| Formula | Space group | Functional | Remark | Result | experiment |
|---|---|---|---|---|---|
| α-GaAsO₄ | - | HSEsol | - | enthalpy of formation -1.64 eV atom⁻¹ | formation enthalpy -240.6 kcal/mol, or -1.739 eV/atom (298 K) |
| Fe1 Mo2 O8 Rb1 | P3̄m1, no. 164 | r2SCAN0 | in its own antiferromagnetic order | magnetic moment 0.00 Bohr magnetons per atom | - |
| I2 Mo1 | Cmce, no. 64 | r2SCAN+U+rVV10 | - | magnetic moment 0.00 Bohr magnetons per atom | - |
| C40 NbSi₂ | - | HSE06+D3 | - | enthalpy of formation -0.77 eV atom⁻¹ | formation enthalpy -138 kJ/mol (298 K) |
| AuCu3-type LaPd₃ | - | rev-vdW-DF2 | - | V/N 18.4 A^3/atom | volume 18.89 Å³/atom (diffraction) |
| K2FeGe3Se8 | P21 | r²SCAN | - | V/N 29.6 A^3/atom | volume 28.22 Å³/atom (153 K, diffraction) |
| pyrite FeS₂ | - | r²SCAN | - | a 5.403 Å | a = 5.418 Å (pyrite) |
| Ru2 Si1 Ti1 | Fm3̄m, no. 225 | LAK | - | a 6.014 Å | a = 5.96 Å (L2_1, powder, XRD Rietveld refinement) |